Computed values

| Crystal | Space group | Functional | Energy of formation [eV per atom] | experiment |
|---|---|---|---|---|
| LiFeMoO4Cl | P21/m | r2SCAN+U | -1.91 | - |
| CoSO4·H2O | C2/c | r2SCAN+U | -1.43 | formation enthalpy = -1199 kJ/mol for CoH2SO5 (298.15 K, compiled experimental value) |
| BaClO<sub>3</sub>V | Pnma | r2SCAN meta-GGA | -2.89 | - |
| Bi<sub>4</sub>PbTe<sub>7</sub> | P-3m1 | r2SCAN+rVV10 | -0.31 | formation enthalpy = -253 kJ/mol (298 K) |
| BaZrSi3O9 | P-6c2 | r2SCAN meta-GGA | -3.29 | - |
| GeHfTe<sub>4</sub> | Cmc2<sub>1</sub> | r2SCAN+rVV10 | -0.53 | - |
| Nb3O5 | Cc | r2SCAN meta-GGA | -2.55 | - |
| Fe<sub>2</sub>LaP<sub>2</sub> | I4/mmm | r2SCAN meta-GGA | -0.92 | - |
| silver chromium thiophosphate | P2/c | r2SCAN+rVV10 | -0.50 | - |
| β-OPPrZn | - | r2SCAN meta-GGA | -2.00 | - |
| Cr(BF4)2 | C2/c | r2SCAN+U | -2.96 | - |
| Lu<sub>3</sub>NbO<sub>7</sub> | P-1 | r2SCAN meta-GGA | -3.60 | - |
| ordered Cd<sub>0.5</sub>Zn<sub>0.5</sub>Te<sub>0.25</sub>Se<sub>0.75</sub> | C2 | r2SCAN+rVV10 | -0.70 | - |
| spinel mercury chromium sulfide | - | r2SCAN meta-GGA | -0.85 | - |
| FeO<sub>2</sub>Sb | R-3m | r2SCAN+U | -1.19 | - |
| ClH<sub>2</sub>LuO<sub>2</sub> | P2<sub>1</sub>/m | r2SCAN+rVV10 | -2.32 | - |
| Ba<sub>3</sub>O<sub>5</sub>V | I4/mcm | r2SCAN+U | -2.94 | - |
| La(CN2)F | Cmcm | r2SCAN meta-GGA | -1.90 | - |
| defect chalcopyrite HgIn<sub>2</sub>Te<sub>4</sub> | - | r2SCAN+rVV10 | -0.38 | - |
| yttrium trihydride | P-3c1 | r2SCAN meta-GGA | -0.71 | formation enthalpy = -64 kcal/mol (298.15 K) |
| CaCo<sub>3</sub>O<sub>12</sub>V<sub>4</sub> | P1 | r2SCAN+U | -2.21 | - |
| Ir<sub>2</sub>Sr | Fd-3m | r2SCAN meta-GGA | -0.33 | - |
| Ta2AlC MAX phase | P63/mmc | r2SCAN meta-GGA | -0.59 | - |
| As<sub>2</sub>HgO<sub>6</sub> | P-31m | r2SCAN meta-GGA | -1.14 | - |
| ordered K<sub>1.5</sub>Na<sub>0.5</sub>MoO<sub>4</sub> | C2/c | r2SCAN meta-GGA | -2.27 | - |
| Li2CuO2 | Immm | r2SCAN meta-GGA | -1.55 | formation enthalpy = -778.2 kJ/mol (powder, 298 K, oxide melt drop solution calorimetry) |
| FeO<sub>4</sub>SnZn | Imma | r2SCAN+U | -1.74 | - |
| Ag<sub>6</sub>SeTe<sub>2</sub> | C2/m | r2SCAN meta-GGA | -0.08 | - |
| Cs3In2I7 | I4/mmm | r2SCAN+rVV10 | -1.20 | - |
| Cl<sub>3</sub>La<sub>4</sub>NS<sub>3</sub> | P6<sub>3</sub>mc | r2SCAN meta-GGA | -2.56 | - |
| NiTaTe<sub>2</sub> | Pmna | r2SCAN+rVV10 | -0.42 | - |
| Bi<sub>2</sub>CaO<sub>5</sub> | Cmcm | r2SCAN meta-GGA | -1.60 | - |